Calculated properties

In the lab, unstrained MgRuSn4 (I4/mcm) shows a volume of 21.21 Å³/atom (diffraction). We ran PET-OMat-S (machine-learned potential) on MgRuSn₄ in No. 140 (-1.2% biaxial strain in the (001) plane) and found that its atomic volume is 21.9 Å^3/atom.
When Mo₂SeTe₃ in No. 156 (at 4 GPa) is calculated with rev-vdW-DF2, the atomic volume is 22.3 Å^3/atom.
We ran Tersoff (force field) on SiGe in No. 8 and found that its atomic volume is 21.3 Å^3/atom.
When Pb₅C₄Ge in No. 160 (at 6 GPa) is calculated with MACE-MPA-0 (machine-learned potential), the atomic volume is 19.6 Å^3/atom.
We ran rev-vdW-DF2 on Ge₂VSbTe₅ in No. 156 and found that its atomic volume is 27.8 Å^3/atom.
We ran DFT (PBEsol) on Pb₂FeTaO₆ in No. 225 (spins ferromagnetic) (remark: doubtful) and found that its atomic volume is 11.8 Å^3/atom.
When HfTiTa₂Si₈ in No. 6 (-3.6% biaxial strain in the (001) plane) is calculated with PET-OMAD-S (machine-learned potential), the atomic volume is 14.2 Å^3/atom.
We ran DFT (PBEsol) on CuAlTe2 in I-42d and found that its atomic volume is 26.8 Å^3/atom.
When AgCu₂In in No. 216 (at 6 GPa) is calculated with r2SCAN meta-GGA, the atomic volume is 14.7 Å^3/atom.
We ran SevenNet-0 (machine-learned potential) on LaYCo4P4 in C2/m (-2% biaxial strain in the (001) plane) and found that its atomic volume is 14.3 Å^3/atom.
We ran WC on Ga₃Al₂As₂Sb₃ in No. 8 and found that its atomic volume is 26.6 Å^3/atom.
When unstrained SrSnO3 (Pnma) is measured, the volume is 13.07 Å³/atom (diffraction). We ran DFT (PBE) on cubic SrSnO3 in Pm-3m (+2% uniaxial strain along [001]) and found that its atomic volume is 14.1 Å^3/atom.
When Ge₂SSe in No. 59 is calculated with DFT (PBEsol), the atomic volume is 20.1 Å^3/atom.
Experiment gives unstrained TlBr (Pm-3m) a volume of 31.52 Å³/atom (diffraction). When rock salt TlBr in No. 225 (+1.2% uniaxial strain along [001]) is calculated with DFT (PBEsol), the atomic volume is 35.6 Å^3/atom.
When Ni₃Hg₂Ga in No. 123 (+1.5% uniaxial strain along [110]) is calculated with DFT (PBE), the atomic volume is 14.8 Å^3/atom.
When unstrained HfSi (Pnma) is measured, the volume is 16.97 Å³/atom (diffraction). We ran DFT (PBE) on FeB-type HfSi (-1% biaxial strain in the (001) plane) and found that its atomic volume is 16.9 Å^3/atom.
As measured, ZrN (Fm-3m) has a volume of 11.99 Å³/atom (diffraction). When rock salt ZrN in No. 225 is calculated with revPBE, the atomic volume is 12.3 Å^3/atom.
In experiments on unstrained YbH2 (Pnma), the volume is 11.78 Å³/atom (diffraction). When PbCl2-type YbH₂ (-1% uniaxial strain along [100]) is calculated with MACE-MPA-0 (machine-learned potential), the atomic volume is 11.2 Å^3/atom.
When CaCdSn in No. 189 is calculated with DFT (PBEsol), the atomic volume is 25.4 Å^3/atom.
When In2SbAs in R3m is calculated with DFT (PBE), the atomic volume is 33.0 Å^3/atom.
When Ta₂NbCN₂ in No. 38 is calculated with PET-OMat-S (machine-learned potential), the atomic volume is 11.8 Å^3/atom.
When Na₃LiS₄ in No. 164 (+1.2% biaxial strain in the (0001) plane) is calculated with PET-MAD-S 1.6+D3(BJ) (machine-learned potential), the atomic volume is 20.3 Å^3/atom.
We ran DFT-LDA on TaCu in No. 187 and found that its atomic volume is 14.5 Å^3/atom.
When Ta₃NbCr₂N₆ in No. 6 (spins alternating (001) planes) is calculated with DFT (PBE), the atomic volume is 10.8 Å^3/atom.
We ran DFT (PBEsol) on Fe7Co in Im-3m (+2% biaxial strain in the (001) plane) and found that its atomic volume is 11.1 Å^3/atom.
When HfZrO₄ in No. 166 is calculated with r2SCAN meta-GGA, the atomic volume is 10.8 Å^3/atom.
When LaB6 (Pm-3m) is measured, the volume is 10.26 Å³/atom (diffraction). When LaB₆ in No. 221 is calculated with DFT (PBEsol), the atomic volume is 10.1 Å^3/atom.
Experiment gives unstrained Cu2CdSnSe4 (I-42m) a volume of 24.26 Å³/atom (diffraction). We ran PET-MAD-S 1.6+D3(BJ) (machine-learned potential) on stannite Cu₂CdSnSe₄ in No. 121 (+3% uniaxial strain along [110]) and found that its atomic volume is 24.3 Å^3/atom.
When BaMgHfTiO₆ in No. 216 is calculated with DFT (PBEsol), the atomic volume is 12.8 Å^3/atom.
We ran DFT (PBEsol) on Zn₂TaNb₃Ge₄Sb₂ in No. 107 and found that its atomic volume is 17.9 Å^3/atom.
When In₂GaAlS₆ in No. 146 is calculated with DFT (PBE), the atomic volume is 20.4 Å^3/atom.
In experiments on unstrained MgS (Fm-3m), the volume is 17.61 Å³/atom (diffraction). We ran RPBE on niningerite (MgS) (-0.5% uniaxial strain along [001]) and found that its atomic volume is 18.3 Å^3/atom.